First-principles data

Formula  Symmetry  System  Method  Remark  Result  experimental value
Cu3Al2GaTe6  P31m  -  HSE06  -  calculated band gap Eg 0.0 eV  -
Cu2CrGaO4  C2/m  Co-on-Cu substitution (CoCu), on 1 of 8 sublattice sites  HSE06  doubtful: it includes the strain energy of another functional's geometry  substitution energy E_sub 0.0 eV  -
CrZn4  I4/m  -  MACE-MPA-0 (machine-learned potential)  without LO-TO splitting  highest optical phonon frequency at Γ 174 cm⁻¹  -
Zr2TiGeO8  P2  Bi-on-Ge substitution (BiGe), on 1 of 4 sublattice sites  MACE-MPA-0 (machine-learned potential)  doubtful: it relaxed to a cell whose proportions differ from the given one's by over 8%  substitution energy E_sub 1.7 eV  -
YRhBC  P4/nmm  neutral Rh vacancy defect (VRh), 32-atom host supercell, chemical potentials taken from the elemental phases  r2SCAN  -  E_f 1.0 eV  -
demicheleite-(Cl) (BiSCl)  Pnma  -  HSE06+D3(BJ)  -  calculated width of the largest electronic gap close to EF 2.581 eV; calculated highest occupied to lowest unoccupied eigenvalue gap 2.581 eV  band gap 1.89 eV (experimental value quoted from Springer Materials)
Na2PbMnCl6  R3  neutral Cl interstitial, 30-atom cell  DD-RSH-CAM  -  calculated width of the largest electronic gap close to EF 3.034 eV; calculated highest occupied to lowest unoccupied eigenvalue gap 2.494 eV; total spin moment ms of the cell 14 μ_B; largest local spin magnetic moment μ_spin 4.684 μ_B  -
IrRh6Zn  P4/mmm  neutral Zn vacancy, 32-atom cell  LDA  -  density of states within about 0.4 eV of the Fermi energy 1.164 states/eV per atom  -
RbMnCl3  Pm-3m  neutral Cl vacancy defect (VCl), 40-site supercell  r2SCAN  doubtful  largest local spin magnetic moment μ_spin 4.407 μ_B  -
Ni4AuIn  F-43m  -  HSE06  not the ground state; doubtful  density of states within about 0.4 eV of the Fermi energy 0.633 states/eV per atom  -
Pd5PtAl2  I4/mmm  -  PBEsol  -  transverse elastic wave velocity in the polycrystal 2.475 km s⁻¹; Debye characteristic temperature from elastic data 341.2 K  -
ScCuOS  R-3m  -  PBEsol  without LO-TO splitting  highest optical phonon frequency at Γ 501 cm⁻¹  -
epsilon-Ti2N  P42/mnm  -  LDA  -  density of states within about 0.4 eV of the Fermi energy 0.528 states/eV per atom  -
Mo4S5SeTe2  Pm  neutral S vacancy defect (VS) (site 3 of 5), 24-site supercell  r²SCAN+D3(BJ)  -  mean radial displacement of the defect's first coordination shell (positive outward) -0.019 Å; maximum host-atom displacement Δr_max 0.057 Å  -
Hg2Be3Se3Te2  Cm  -  r2SCAN  -  mean atomic volume 24 Å³ per atom  -
Ag3AuHg4S4  P-1  -  PBEsol  doubtful: it relaxed to a cell whose proportions differ from the given one's by over 8%  bulk modulus 32 GPa  -